r²SCAN+D3(BJ) run on hexagonal CuS [P6_3mc] finished: formation energy = -0.3 eV per atom [experimental value: CuS (hexagonal, P63/mmc): formation enthalpy -53 kJ/mol]
PBE+D4 run on rhombohedral ordered Cd0.125Zn0.875Te [R3m] (remark: doubtful: it includes the strain energy of another functional's geometry) finished: formation energy = -0.4 eV per atom
SevenNet-0 (machine-learned potential) run on Ga3AlN2As2 [Cm] finished: formation energy = -0.2 eV per atom
optB88-vdW run on orthorhombic Zn3Pt3Sb2 [Pmm2] (remark: doubtful: it relaxed to a cell whose proportions differ from the given one's by over 8%) finished: formation energy = -0.1 eV per atom
PBE run on tetragonal SnHfPb2O6 [I4/m] finished: formation energy = -2.0 eV per atom
MACE-MPA-0+D3(BJ) (machine-learned potential) run on monoclinic InY3N4 [C2/c] finished: formation energy = -1.4 eV per atom
LDA run on trigonal AlGaNAs [P3m1] (remark: doubtful: it includes the strain energy of another functional's geometry) finished: formation energy = -0.4 eV per atom
r2SCAN run on tetragonal SnAl2PbO6 [P4/mmm] finished: formation energy = -2.0 eV per atom
MACE-MPA-0 (machine-learned potential) run on trigonal Al2GaN3 [P3m1] finished: formation energy = -1.1 eV per atom
SevenNet-0+D3(BJ) (machine-learned potential) run on monoclinic PtSn2S5Se [Cm] finished: formation energy = -0.5 eV per atom
PBE+D3(BJ) run on trigonal Ti3Se2Te4 [P3m1] finished: formation energy = -0.8 eV per atom
MS2 run on NaTaO3 [R3c] (remark: doubtful: it includes the strain energy of another functional's geometry) finished: formation energy = -2.6 eV per atom [experimental value: NaTaO3 (orthorhombic perovskite, Pnma): formation enthalpy -1378 kJ/mol (powder, 298 K, oxide melt solution calorimetry with thermochemical cycle)]
PBE run on monoclinic ordered HfSn0.5Ge0.5O4 [C2/m] finished: formation energy = -2.3 eV per atom
LDA run on monoclinic ordered ZnS0.5Se0.5 [Cm] (remark: doubtful: it includes the strain energy of another functional's geometry) finished: formation energy = -0.8 eV per atom
LDA run on trigonal VSe2 [P-3m1] (remark: doubtful: it includes the strain energy of another functional's geometry) finished: formation energy = -0.7 eV per atom
rev-vdW-DF2 run on trigonal WNb3Ti2N6 [P3m1] (remark: doubtful: it includes the strain energy of another functional's geometry) finished: formation energy = -1.3 eV per atom
r2SCAN run on La2ScAlO6 [P-6m2] (remark: doubtful: it includes the strain energy of another functional's geometry) finished: formation energy = -3.6 eV per atom
r2SCAN run on cubic Ti2LaNaO6 [Fm-3m] finished: formation energy = -3.3 eV per atom
LDA run on monoclinic SnTiZr2S8 [P2/m] (remark: doubtful: it includes the strain energy of another functional's geometry) finished: formation energy = -1.3 eV per atom
PW91 run on hexagonal NbSiC2 [P6_3mc] (remark: doubtful: it includes the strain energy of another functional's geometry) finished: formation energy = 0.1 eV per atom
PBE run on CuAu-ordered In0.5Ga0.5Sb finished: formation energy = -0.1 eV per atom
PBE run on tetragonal CdVHf [I4mm] (remark: doubtful: it includes the strain energy of another functional's geometry) finished: formation energy = 0.2 eV per atom
PBEsol run on Mg6ZnO7 [C2/m] finished: formation energy = -2.6 eV per atom
PBE run on rhombohedral ordered K0.5Na0.5BiO3 [R3] finished: formation energy = -1.1 eV per atom
revTPSS run on CoZn2O3 [Cmc21], spins ferromagnetic (remark: doubtful: it includes the strain energy of another functional's geometry) finished: formation energy = -1.1 eV per atom
SCAN run on orthorhombic AgSe2NbO7 [Cmcm] (remark: doubtful: it includes the strain energy of another functional's geometry) finished: formation energy = -1.5 eV per atom
PBEsol run on MoB2 [P63/mmc] finished: formation energy = -0.5 eV per atom [experimental value: MoB2 (hexagonal, P6/mmm): formation enthalpy -96.2 kJ/mol (298 K)]
PBE run on rhombohedral HgSiSb2 [R3m] finished: formation energy = 0.2 eV per atom
PBEsol run on rhombohedral ordered HgS0.2Te0.8 [R3m] finished: formation energy = -0.1 eV per atom
PBE+U run on rhombohedral Ni8GdMg3 [R3m] finished: formation energy = -0.3 eV per atom
PET-OMat-S (machine-learned potential) run on monoclinic Sn2In2CuAg3 [Pm] finished: formation energy = 0.0 eV per atom
LDA run on trigonal ordered Mg0.75Zn0.25S [P3m1] finished: formation energy = -1.4 eV per atom